| Formula | Symmetry | System | Functional | Remark | Result | experiment |
|---|---|---|---|---|---|---|
| Zn8In | I4/mmm | - | DFT (r2SCAN) | - | ρ 7.523 g cm⁻³; average nearest-neighbor distance 2.684 Å; lattice constant a 8.425 Å; length of lattice vector c 3.967 Å; average nearest-neighbor distance at the 12-coordinate Zn site 2.799 Å | - |
| CsLaCdTe3 | Cmcm | - | DFT (r2SCAN) | - | average volume per atom 41.0 Å3/atom | volume 39.28 Å³/atom (293 K, diffraction) |
| Mn2IrCo2PtAl2 | P-4m2 | - | WC | - | magnetic moment per atom 1.13 μB per atom | - |
| Sc4Ru | R-3m | - | SevenNet-0 (machine-learned potential) | - | E_f -0.30 eV atom⁻¹ | - |
| UAu2 | Cmcm | - | SevenNet-0 (machine-learned potential) | doubtful: it relaxed to a cell whose proportions differ from the given one's by over 8% | average volume per atom 22.2 Å3/atom | UAu2 (P-3m1): volume 20.30 Å³/atom (diffraction) |
| LuInC3N6 | R3 | - | hybrid DFT (HSE06) | - | calculated bandgap 3.75 eV | - |
| Pb3CdSe4 | P4/mmm | +2% biaxial strain in the (100) plane, other dimensions held | r2SCAN-L | - | calculated bandgap 0.29 eV | - |
| AgCrTeF2 | P4/mmm | spins 120° spiral | DFT (PBEsol) | - | magnetic moment per atom 0.00 μB per atom | - |
| Ag6Pd | R-3 | - | GFN1-xTB (tight binding) | without LO-TO splitting | top zone-centre optical mode 158 cm^-1 | - |
| NaGaSe2 | Ibam | on the lattice of AgGaSe2 | SCAN | - | calculated lowest direct bandgap 2.495 eV | - |
| YLu2Au3 | P4/mmm | - | DFT (r2SCAN) | doubtful: two programs disagree under PBEsol | reflectivity at 589 nm 55.21 %; optical constant n at 589 nm 1.238; optical constant n at 193 nm 1.892 | - |
| LaYO3 | R-3 | R-3 order with 56% unlike pairs | DFT (PBEsol) | - | E_f -3.56 eV atom⁻¹ | - |